First-principles data

1. Ga2Al5P4As3 in R3m, +0.5% biaxial strain in the (10-10) plane: DFT-HSE06 calculated minimum vertical band gap 2.526 eV, strain energy 0.542 meV per atom, mean in-plane stress (negative in compression) 0.857 GPa
2. C4H7BrINS2 in Cc, #9: ωB97X calculated minimum vertical band gap 8.357 eV
3. Sr4BiSbBr2 in P2_1/m, #11: AM05 (remark: doubtful: it includes the strain energy of another functional's geometry) E_form -1.52 eV per atom
4. Ta3ReS8 (tantalum rhenium sulfide) in P-6m2, #187, +4.5% biaxial strain in the (0001) plane: DFT (LDA) mean density of states in a window of roughly ±0.4 eV centred on EF 0.639 states/eV per atom
5. Ag2TaPO6 in C2/m, #12: DFT-PBEsol CBM effective mass 0.56 m_e
6. intermetallic TiNiAgAl in F-43m, #216: RPA@r2SCAN E_form -0.15 eV per atom
7. intermetallic TiZr6Bi in R-3, #148: DFT-HSE06 mean density of states in a window of roughly ±0.4 eV centred on EF 1.085 states/eV per atom
8. intermetallic Zr2WCr2Mo in C2/m, #12: DFT-PBEsol (remark: doubtful: it includes the strain energy of another functional's geometry) E_form -0.06 eV per atom
9. KLiTlSb (potassium lithium thallium antimonide) in R3m, #160: DFT-HSE06 CBM effective mass 0.28 m_e
10. TiMo3W2PtAl in Pm, #6: DFT-PBEsol mean density of states in a window of roughly ±0.2 eV centred on EF 1.017 states/eV per atom
11. RhSeSO8 in Cm, at 8 GPa: rev-vdW-DF2 reflectance R at λ = 589 nm 17.24 %, refractive index at 589 nm 2.389, imaginary part of the refractive index at 589 nm 0.248, refractive index at 193 nm 1.699, imaginary part of the refractive index at 193 nm 0.984
12. intermetallic CuAg6Bi2 in P-62m, #189: DFT-r2SCAN V/N 20.3 Å^3/atom
13. BI3 (boron triiodide) in P6_3/m, #176, at 6 GPa: rev-vdW-DF2 V/N 28.2 Å^3/atom [experimental value: BI3 (P63/m) at ambient pressure: volume 38.96 Å³/atom (diffraction)]
14. Cu2C3S3 in P-1, #2: PET-MAD-S 1.6 (machine-learned potential) E_form -0.02 eV per atom
15. intermetallic Co7Cu in Fm-3m, #225, on the lattice of Pd7Cu: LDA (VWN) total magnetic moment per atom 1.57 μB per atom
16. LaCrCl2F4 in I4/mmm, #139, +1% biaxial strain in the (001) plane: DFT-PBEsol largest local magnetic moment (spin contribution) 2.787 Bohr magnetons, magnetocrystalline anisotropy energy E_MCA (positive favors an easy axis) 0.005 meV per atom, Ku 0.038 MJ/m³, local orbital moment on the most magnetic species -0.045 Bohr magnetons, strain energy 2.211 meV per atom, mean in-plane stress (negative in compression) 1.875 GPa
17. Cu2MnHfS4 (copper manganese hafnium sulfide) in I-42m, #121, -1% biaxial strain in the (010) plane: r2SCAN+rVV10 total magnetic moment per atom 0.00 μB per atom
18. B2Al4As5P in P3m1: DFT-PBEsol Hill-averaged shear modulus GH 47.97 GPa, VRH-averaged elastic modulus E 121.1 GPa, C11 147.5 GPa, C12 47.90 GPa, C13 41.76 GPa
19. V2ZrTiSi4 in Pm: WC mean density of states in a window of roughly ±0.2 eV centred on EF 0.682 states/eV per atom
20. intermetallic Hf2VNi3 in R-3m, #166: DFT-HSE06 mean density of states in a window of roughly ±0.2 eV centred on EF 0.708 states/eV per atom
21. TiMnO4 (titanium manganese oxide) in P2_1/c, #14, +2% biaxial strain in the (001) plane, other dimensions held: DFT-PBEsol (remark: doubtful) hole eff. mass (directional harmonic avg.) 1.867 m_e
22. intermetallic SrIn in Cmcm, #63: DFT-HSE06 E_form -0.47 eV per atom
23. BaSc2Te4O12 in P-1, #2, -1.2% uniaxial strain along [100]: DFT-HSE06 calculated band gap 4.73 eV
24. Bi3S4 (bismuth sulfide) in R-3m, #166, +0.8% biaxial strain in the (0001) plane: HISS mean density of states in a window of roughly ±0.2 eV centred on EF 0.293 states/eV per atom
25. Mn3IrRhTe8 (manganese iridium rhodium telluride) in Cm, #8, at 4 GPa: rMS-RPBEl total magnetic moment per atom 0.67 μB per atom
26. Ba2MnO3 (barium manganese oxide) in P-3m1, #164, at 16 GPa: DFT-PBEsol (remark: doubtful: two programs disagree under PBEsol) calculated band gap 0.00 eV
27. intermetallic Sc2CoRh3Sn2 in Fmmm, #69: DFT-HSE06 calculated band gap 0.00 eV
28. CuCr2Te4 (copper chromium telluride) in Fd-3m, #227, spins tetrahedral: DFT-HSE06 largest local magnetic moment (spin contribution) 3.160 Bohr magnetons [experimental value: CuCr2Te4 (spinel, Fd-3m): ordered moment 1.982 μB (for Cr, 298 K, B site)]
29. FePt (iron platinum) in Amm2, #38: optPBE-vdW mean density of states in a window of roughly ±0.2 eV centred on EF 0.857 states/eV per atom, spin polarization near EF -61.62 %, largest local magnetic moment (spin contribution) 2.907 Bohr magnetons [experimental value: FePt (chemically ordered): ordered moment 2.8 μB (for Fe, neutron diffraction)]
30. C2H14F4O5SeZr in P-1: SevenNet-0+D3(BJ) (machine-learned potential) V/N 9.8 Å^3/atom
31. ZrCo2Sb2 (zirconium cobalt antimonide) in P-3m1, #164: MGGAC calculated band gap 0.00 eV
32. In3GaAs4 in I4/mmm: PET-OMat-S (machine-learned potential) V/N 22.9 Å^3/atom